First-principles data

Crystal, Symmetry, Case, expt., Method, Result
Cd2Hg2ZnTe5, R3m, +0.75% biaxial strain in the (0001) plane, -, Stillinger-Weber (force field), V/N 32.9 Å³/atom
Cd2HgZnS4, P3m1, "-3% uniaxial strain along [11-20], other dimensions held", -, GGA-PBEsol, mean nearest-neighbor separation 2.428 Å; distance from cadmium to the closest atom in its first coordination shell 2.483 Å; maximum first-shell bond length around cadmium 2.500 Å
Sc3GaN4, C2/m, -, -, r²SCAN, V/N 11.0 Å³/atom
HfZrSe4, C2/m, -, -, vdW-DF-cx, minimum optical phonon frequency ω_min at the Γ point (imaginary modes negative) 57.89 1/cm
PbSnO2Te, I4mm, -, -, GGA-PBEsol, V/N 19.3 Å³/atom
Sn5C4Ge, R3m, -, -, rev-vdW-DF2, ρ_calc 6.451 g/cc; mean nearest-neighbor separation 2.245 Å; cell parameter a 3.670 Å; unit cell dimension c 47.29 Å; average Sn-site bond length (first coordination sphere) 2.225 Å
beta-brass (CuZn), -, -, volume 12.77 Å³/atom (diffraction), DFT-LDA, V/N 11.8 Å³/atom
CuSn5O6, Cm, at 10 GPa, -, PBE+D3(BJ), cell parameter a 9.818 Å; unit-cell parameter b 5.217 Å; unit cell dimension c 6.685 Å; ρ_calc 7.337 g/cc; mean nearest-neighbor separation 2.103 Å; average Cu-site bond length (4 nearest neighbors) 2.019 Å
TiNbC2, P4/mmm, -, -, GGA-PBE, density of states N(E) averaged over approximately E_F ± 0.2 eV 0.324 states/eV per atom; avg. Fermi velocity v_F 6.217 10⁵ m/s
antifluorite potassium selenide, Fm-3m, -, volume 37.69 Å³/atom (diffraction), MACE-MPA-0 (machine-learned potential), V/N 38.6 Å³/atom
HfSn2SiO8, Pmmm, +2% biaxial strain in the (001) plane, -, GGA-PBEsol, electron effective mass m* 0.26 m0
CdMnSe2, R-3m, -, -, GGA-PBE, formation enthalpy -0.42 eV atom⁻¹